## ZrCdAg2 (I-4m2)
PET-OMAD-S (machine-learned potential) results
E_f: -0.1 eV/atom

## Fe5Ru (C2/m)
DFT (r2SCAN) results
remark: without LO-TO splitting
top zone-centre optical mode: 306 cm^-1

## Ta2WSiC4 (P3m1), (0001) in-plane biaxial strain of +1.6%, no out-of-plane cell relaxation
MACE-MPA-0 (machine-learned potential) results
strain energy: 8.107 meV atom⁻¹
average in-plane normal stress (+ tensile, − compressive): 6.070 GPa

## ZrGeO4 (zirconium orthogermanate) (I41/a)
DFT-PBEsol results
volume: 10 Å3/atom
measured: volume 10.41 Å³/atom (diffraction)

## BeZn3O4 (P-4m2)
DFT (r2SCAN) results
conduction-band effective mass: 0.27 m_0

## CaInVF6 (P312), -0.75% [0001] uniaxial strain
DFT-PBEsol results
lowest ω_opt(Γ) (< 0 if imaginary): 45.48 cm^-1

## Li4CuNCl2 (Immm)
DFT (r2SCAN) results
lowest ω_opt(Γ) (< 0 if imaginary): 103.8 cm^-1

## PdCu6Zn (P4/mmm)
optB88-vdW results
density of states N(E) averaged over approximately EF ± 0.2 eV: 0.294 states/eV per atom

## LaO2 (C2/m)
HSE12 results
calculated VBM–CBM gap: 5.7 eV

## YHfZn2 (P4/mmm)
DFT (LDA) results
E_f: -0.3 eV/atom

## Y4PNS2 (P2/m)
DFT (r2SCAN) results
ρ_calc: 4.827 g/cm3
average distance from each atom to its closest neighbor: 2.624 Å
cell parameter a: 6.620 Å
b: 3.803 Å
unit-cell parameter c: 6.716 Å
conventional unit cell angle β: 109.0 deg

## CaZrP2 (R-3m)
DFT-PBEsol results
E_f: -1.3 eV/atom